Simulation summary

We ran LAK on Heusler Rh2MnGe in Fm-3m and found that its E_f is -0.61 eV per atom. We ran r2SCAN on clinopyroxene CaMgO6Si2 and found that its a is 9.750 Å, its lattice parameter b is 8.896 Å, its c-axis lattice parameter is 5.254 Å and its β angle is 105.94 °. Experimentally, it has a = 9.747, b = 8.932, c = 5.249 Å (powder XRD, on the paper's own axes). We ran QSGW on LiSrAl3N4 in P-1 (on the r2SCAN structure) and found that its calculated energy band gap is 5.74 eV. As measured, it has an optical gap of 4.7 eV. When cesium mercury iodide (Cs2Hg3I8) in Cm is calculated with vdW-DF-cx, the cell volume per atom is 44.1 Å³ per atom. In experiments on Cs2Hg3I8 (Cm), the volume is 45.23 Å³/atom (294 K, diffraction). When α-Ta5Si3 in I4/mcm is calculated with PBE+D3, the E_f is -0.69 eV per atom. In experiments on it, the formation enthalpy is -334.7 kJ/mol, or -0.4336 eV/atom (tetragonal, 298 K). When aluminum iodide (AlI3) in P21/c is calculated with vdW-DF2, the a is 9.952 Å, the lattice parameter b is 6.269 Å, the c-axis lattice parameter is 12.260 Å and the β angle is 107.82 °. We ran vdW-DF2 on ytterbium phosphide (YbP) in Fm-3m and found that its cell volume per atom is 24.1 Å³ per atom. Measurements on it find a volume of 21.39 Å³/atom (diffraction). We ran RPBE on orthorhombic BCr and found that its E_f is -0.50 eV per atom. Experimentally, it has a formation enthalpy of -75.3 kJ/mol (298.15 K).